How well do first-principles methods describe C6HBr2N3O6 (C2)?

Volume: expt.: 14.61 Å³/atom (296 K, diffraction) | calculated: r2SCAN+D3(BJ) 13.94 Å³/atom; r2SCAN+D4 13.98 Å³/atom; PET-MAD-S 1.6+D3(BJ) (machine-learned potential) 13.99 Å³/atom; HSE06+D3(BJ) 14.33 Å³/atom; HSE06+D3 14.47 Å³/atom; r2SCAN+rVV10 13.63 Å³/atom; rVV10 13.81 Å³/atom; PBEsol+D3 13.42 Å³/atom; SevenNet-l3i5+D3(BJ) (machine-learned potential) 14.39 Å³/atom